trigonal calcium platinum silicide Ca2Pt6Si3 in No. 157, neutral silicon-on-platinum antisite (10-fold site), 33 atoms per supercell by HISS -> electronic DOS in a window of about ±0.4 eV centered on the Fermi energy 0.315 states/eV per atom
HfZrCS in R3m by r2SCAN meta-GGA -> electronic DOS in a window of about ±0.4 eV centered on the Fermi energy 0.165 states/eV per atom
Ta2NbMoTe8 in Imm2, P substituting for Te (site 4 of 4), 3.12% P by rVV10 (remark: doubtful: the cells may differ in a second way, such as a distortion that only some of them made, so their differences needn't come from the stated change) -> electronic DOS in a window of about ±0.4 eV centered on the Fermi energy 0.655 states/eV per atom
(100) tetragonal scandium iron silicide ScFeSi surface in No. 129, thickness t = 5.8 Å by HSE06 hybrid DFT -> electronic DOS in a window of about ±0.2 eV centered on the Fermi energy 0.553 states/eV per atom
trigonal sodium lithium zinc telluride NaLiZnTe2 in No. 156 by HSE06 hybrid DFT -> theoretical largest energy gap near the Fermi level 1.773 eV, theoretical ε(lowest unoccupied) − ε(highest occupied) 1.773 eV
trigonal Cu-Al compound Cu2Al3 in No. 164, scandium atom occupying a copper lattice site, substituted fraction x = 1/18 by HSE06 hybrid DFT -> electronic DOS in a window of about ±0.4 eV centered on the Fermi energy 0.270 states/eV per atom
(10-10) hexagonal U-Co-Al compound UCoAl surface in No. 189, thickness t = 11.2 Å by DFT (PBEsol) -> average nearest-neighbor distance ⟨dNN⟩ 2.510 Å, geometric slab thickness excluding atomic radii 9.882 Å, closest atom–atom distance 2.409 Å
Pt3Ag2, (0001) film, about 12 Å thick by r2SCAN-L -> work function 5.78 eV
tetragonal Tb2O2Te (terbium oxytelluride) in No. 139 by DFT (PBEsol) -> mean atomic volume 18.7 A^3/atom; vs experiment: volume 19.32 Å³/atom (diffraction)
tetragonal rubidium iridium oxide Rb3IrO4 in No. 139, platinum atom occupying an iridium lattice site, substituted fraction x = 1/4 by r2SCAN meta-GGA (remark: doubtful) -> ΔE_sub 1.24 eV
tetragonal B2 Fe2 La3 N3 in No. 139 by DFT (PBEsol) -> electronic DOS in a window of about ±0.2 eV centered on the Fermi energy 0.356 states/eV per atom, degree of spin polarisation around EF -19.95 %, G_VRH 63.49 GPa, Young's modulus (Voigt–Reuss–Hill average) 167.7 GPa, c11 223.3 GPa, c12 174.2 GPa
Au10ZnAgSb2 in I4/mmm by PET-MAD-S 1.6 (machine-learned potential) -> transverse acoustic velocity vT in polycrystalline form 0.997 km/s, Debye temperature from elastic constants 125.1 K
monoclinic tantalum niobium carbide Ta2Nb4C3 in No. 8 by r2SCAN+SOC -> electronic DOS in a window of about ±0.4 eV centered on the Fermi energy 0.344 states/eV per atom
orthorhombic titanium platinum nickel germanide Ti4Pt3NiGe4 in No. 38, arsenic atom occupying a germanium lattice site (next to 4 Pt), substituted fraction x = 1/8 by SOGGA11 (remark: doubtful: it includes the strain energy of another functional's geometry) -> ΔE_sub 0.61 eV
monoclinic strontium calcium lead selenide Sr2CaPbSe4 in No. 10, neutral vacancy on the strontium sublattice (site 2 of 2), 32-atom cell, chemical potentials of the pure elements by SCAN+rVV10 (remark: doubtful: it includes the strain energy of another functional's geometry) -> formation enthalpy 7.14 eV
tetragonal holmium titanium germanide HoTiGe in No. 129 by r2SCAN meta-GGA -> magnetization M 1.76 Bohr magnetons per atom
monoclinic manganese palladium oxide MnPdO4 in No. 14, silver atom occupying a palladium lattice site, substituted fraction x = 1/6 by DFT (PBEsol) (remark: doubtful: it relaxed to a cell whose proportions differ from the given one's by over 8%) -> total spin magnetic moment of the cell 0.981 Bohr magnetons, largest on-site spin moment 2.286 Bohr magnetons
TaW3S6Se2 in Pmm2, As substituting for Se, 1 in 4 by GFN1-xTB (tight binding) -> electronic DOS in a window of about ±0.4 eV centered on the Fermi energy 0.318 states/eV per atom
Pd4AgSn in C2/m by HSE06 hybrid DFT (remark: doubtful: it includes the strain energy of another functional's geometry) -> E_form -0.45 eV/atom
UNI in P4/nmm, sheet, 1 layer by MS1 -> magnetization M 0.67 Bohr magnetons per atom
cubic zirconium bismuth antimonide Zr6BiSb in No. 200, neutral bismuth-on-antimony antisite, 32 atoms per supercell by HSE06 hybrid DFT -> electronic DOS in a window of about ±0.4 eV centered on the Fermi energy 1.060 states/eV per atom
hexagonal Mo3 Se6 Te2 W1 in No. 187 by rev-vdW-DF2 -> theoretical largest energy gap near the Fermi level 0.592 eV, theoretical ε(lowest unoccupied) − ε(highest occupied) 0.592 eV
monoclinic Co-Ni-Ag compound Co5NiAg2 in No. 8, neutral vacancy on the cobalt sublattice (site 1 of 5), 24 atoms per supercell by r2SCAN meta-GGA -> electronic DOS in a window of about ±0.4 eV centered on the Fermi energy 0.845 states/eV per atom, degree of spin polarisation around EF -68.02 %, total spin magnetic moment of the cell 27.96 Bohr magnetons, largest on-site spin moment 1.961 Bohr magnetons
monoclinic Sc-Rh-Pt-In compound ScRh2Pt2In3 in No. 8 by DFT (PBEsol) -> mean atomic volume 16.6 A^3/atom
rhombohedral Sc-Co-Al compound Sc2Co3Al in No. 166, neutral boron in an interstitial position, 24-atom cell, chemical potentials of the pure elements by DFT-LDA (remark: doubtful: it includes the strain energy of another functional's geometry) -> formation enthalpy -0.29 eV
hexagonal lanthanum tin bromide La5Sn3Br in No. 193 by r2SCAN meta-GGA -> electronic DOS in a window of about ±0.4 eV centered on the Fermi energy 0.769 states/eV per atom
monoclinic As2 Ga4 In3 P5 in No. 8, neutral fluorine in an interstitial position, 42-atom cell, chemical potentials of the pure elements by r2SCAN+D3(BJ)-ATM -> formation enthalpy -1.53 eV
monoclinic yttrium gallium nitride Y7Ga3N2 in No. 10, tin atom occupying a gallium lattice site (16-fold site), substituted fraction x = 1/6 by r2SCAN meta-GGA -> electronic DOS in a window of about ±0.4 eV centered on the Fermi energy 0.382 states/eV per atom
La3Zn8In3 in C2/m, Mg substituting for In (8-fold site), 1 in 6 by BEEF-vdW -> electronic DOS in a window of about ±0.4 eV centered on the Fermi energy 0.557 states/eV per atom
rhombohedral Sc2Se3 (scandium(III) selenide) in No. 166 by rVV10 -> mean atomic volume 24.7 A^3/atom
tetragonal scandium selenide Sc5Se4 in No. 87, phosphorus atom occupying a selenium lattice site, substituted fraction x = 1/12 by r2SCAN meta-GGA -> electronic DOS in a window of about ±0.4 eV centered on the Fermi energy 0.795 states/eV per atom
Pd2AuAg2In2 in C2/m by MACE-MPA-0 (machine-learned potential) -> lowest zone-center optical phonon frequency (negative if imaginary) 45.13 cm-1